Simulation summary

Q: What does HSE06@PBE give for CaZn2O3 (space group I-4m2)?
A: The calculated direct gap Eg,dir is 3.240 eV.

Task: estimate the DFT-r2SCAN result for a sheet of Pb2SSe (+1.6% biaxial strain in its plane).
Answer: calculated direct gap Eg,dir 1.887 eV

Task: estimate the DFT-HSE06 result for CdPb₆Se₈Sn (space group P2/m).
Answer: calculated direct gap Eg,dir 0.502 eV

As measured, unstrained O2Sn (rutile, P42/mnm) has a band gap of 3.7 eV (0 K).
Q: What does HISS give for rutile O₂Sn (space group P4₂/mnm) (-0.8% strain applied along the [110] axis)?
A: The calculated direct gap Eg,dir is 4.445 eV, the E_strain is 0.913 meV/atom and the σ (uniaxial, tension positive) is -3.303 GPa.

Task: estimate the vdW-DF-cx result for Bi₂ClInS₄ (space group C2/m).
Answer: calculated direct gap Eg,dir 1.516 eV

Q: What does DFT-HSE06 give for Ba₂Bi₂O₅ (space group P2₁/c) (+0.75% strain applied along the [010] axis)?
A: The calculated direct gap Eg,dir is 3.015 eV.

Task: estimate the PBEsol+U result for AuCu₃S₂ (space group R32).
Answer: calculated direct gap Eg,dir 1.795 eV

Task: estimate the OFR2 result for AgIn₂NaTe₄ (space group I4̄2m).
Answer: calculated direct gap Eg,dir 0.492 eV

Task: estimate the r²SCAN-L result for cristobalite-type NOP (space group I2₁2₁2₁).
Answer: calculated direct gap Eg,dir 5.889 eV

Task: estimate the DFT-PBEsol result for Ba₅OSb₂Se (space group P4/mmm).
Answer: calculated direct gap Eg,dir 0.486 eV

Task: estimate the DFT-HSE06 result for Pt₂S₃Se₅Ti₂ (space group Pm).
Answer: calculated direct gap Eg,dir 0.525 eV

Q: What does GW (G0W0 from r²SCAN) give for BaBiHgNa (space group F4̄3m) (under biaxial strain of +1% in the (111) plane)?
A: The calculated direct gap Eg,dir is 1.205 eV.

Task: estimate the r²SCAN+D3(BJ) result for BiCl₆NS₂ (space group Immm).
Answer: calculated direct gap Eg,dir 0.526 eV

Q: What does r²SCAN+D3(BJ) give for C₇H₆N₂ (space group P2₁) (at 1.5 gigapascals)?
A: The calculated direct gap Eg,dir is 3.581 eV.

Q: What does DFT-HSE06 give for LaLuN₂ (space group P4/mmm) (remark: doubtful)?
A: The calculated direct gap Eg,dir is 0.492 eV.

In the lab, unstrained AlLaO3 (perovskite, R-3c) shows a band gap of 5.6 eV.
Task: estimate the GW (G0W0 from PBE) result for cubic perovskite AlLaO₃ (under biaxial strain of -2% in the (001) plane).
Answer: calculated direct gap Eg,dir 4.676 eV

Task: estimate the DFT-HSE06 result for LaLu₂O₇Ta (space group Cmcm).
Answer: calculated direct gap Eg,dir 5.341 eV

Q: What does HISS give for CH₄As₂O (space group P4̄2₁m) (at 3 gigapascals)?
A: The calculated direct gap Eg,dir is 1.772 eV and the hole effective mass (harmonic mean over directions) is 1.125 m_e.

Task: estimate the r²SCANh result for Ga₂N₅Sc₃ (space group I4̄m2).
Answer: calculated direct gap Eg,dir 3.149 eV

Q: What does DFT-r2SCAN give for Na2InAlSe4 (space group I-4)?
A: The calculated direct gap Eg,dir is 2.533 eV.

Q: What does DFT-r2SCAN give for Ca2Ga2O5 (space group Ima2) (+2% biaxial strain in the (001) plane, other dimensions held)?
A: The calculated direct gap Eg,dir is 2.532 eV.

When TiMnO3 (R3c) at ambient pressure is measured, the ordered moment is 3.9 μB (for Mn, 2 K, neutron diffraction).
Q: What does DFT-HSE06 give for TiMnO3 (space group R3c) (at 7.5 GPa)?
A: The calculated direct gap Eg,dir is 3.040 eV and the largest local magnetic moment (spin contribution) is 4.090 μB.

Task: estimate the DFT-HSE06 result for Cd₂HfO₆Ti (space group R3) (-3% strain applied along the [0001] axis).
Answer: calculated direct gap Eg,dir 4.892 eV, E_strain 5.994 meV/atom and σ (uniaxial, tension positive) -4.863 GPa

As measured, unstrained FOY (R-3m) has a band gap of 7.2 eV (powder).
Task: estimate the PBEsol+SOC result for tetragonal FOY (cell parameters taken from PuOF).
Answer: calculated direct gap Eg,dir 4.924 eV

Task: estimate the PBEsol+D3 result for AsSe₂ (space group C2/m).
Answer: calculated direct gap Eg,dir 1.011 eV

Task: estimate the rVV10 result for C₆H₄BClF₃AsO₂ (space group C2/c).
Answer: calculated direct gap Eg,dir 2.701 eV

Task: estimate the DD-PBE0 result for C₃Sr₂ (space group Pnnm).
Answer: calculated direct gap Eg,dir 2.530 eV

Task: estimate the DFT (LDA) result for Br₅Cs₂Na₃ (space group C2/m) (cell parameters taken from Rb₂Na₃Br₅).
Answer: calculated direct gap Eg,dir 3.834 eV

Q: What does HSE06+D3(BJ) give for AsSe (space group P2₁/c) (at 4 gigapascals)?
A: The calculated direct gap Eg,dir is 1.652 eV.

Task: estimate the r²SCAN0 result for Cu₂NbO₆V (space group R3) (-4.5% strain along [0001], no Poisson relaxation).
Answer: calculated direct gap Eg,dir 2.354 eV

Task: estimate the vdW-DF3-opt1 result for C₆N₆S₃ (space group P2₁/m).
Answer: calculated direct gap Eg,dir 1.184 eV

Experiment gives Ag2GeS3 (Cmc21) a smallest direct gap of 2.13 eV (powder, UV-vis diffuse reflectance).
Task: estimate the rSCAN result for Ag₂GeS₃ (space group Cmc2₁).
Answer: calculated direct gap Eg,dir 1.163 eV